Computed values

With a constant relaxation time in r²SCAN with spin-orbit coupling, we obtain for CsCaBi (P4/nmm) (temperature: 300, doping: 20) a CRTA Seebeck coefficient α at an n-type carrier density of 10²⁰ cm⁻³ and 300 K of -35 μV K⁻¹ and a CRTA Seebeck coefficient α at a p-type carrier density of 10²⁰ cm⁻³ and 300 K of 248 μV K⁻¹.
With HSEsol, we obtain for SiS2 (Pnma) a V/N of 22.0 A^3/atom. In the lab, SiS2 (I-42d) shows a volume of 21.34 Å³/atom (diffraction).
With GGA-PBE, we obtain for KMgSb (P4/nmm) a calculated density of 3.15 g cm⁻³ and an atomisation energy per atom of 2.29 eV per atom.
Calculations on YAu<sub>2</sub> (I4/mmm) with GGA-PBE yield a V/N of 21.3 A^3/atom.
Calculations on (Cl2O)(Cl2)2·H2O (P21) with r²SCAN+D4 yield a V/N of 20.4 A^3/atom.
Calculations on SrAlSiH (P3m1) with r²SCAN yield a calculated density of 3.12 g cm⁻³ and an atomisation energy per atom of 3.62 eV per atom.
Calculations on Li2CdGeSe4 (I-42m) with HSEsol yield a calculated direct gap E<sub>g</sub>^dir of 2.39 eV, a calculated density of 4.49 g cm⁻³ and an energy above the lowest-energy combination of other phases of 7 meV atom⁻¹. Experiment gives Li2CdGeSe4 (Pna21) a band gap of 2.5 eV (powder, diffuse reflectance). Experiment gives Li2CdGeSe4 (orthorhombic) a density of 4.357 g/cm³ (calculated from X-ray cell).
With r²SCAN, we obtain for Ba<sub>2</sub>Pt<sub>3</sub>Cd<sub>14</sub> (R-3m) a calculated density of 9.48 g cm⁻³, an energy above the lowest-energy combination of other phases of 28 meV atom⁻¹, an atomisation energy per atom of 2.25 eV per atom and a total density of states (TDOS) at E<sub>F</sub> of 0.41 per eV per atom.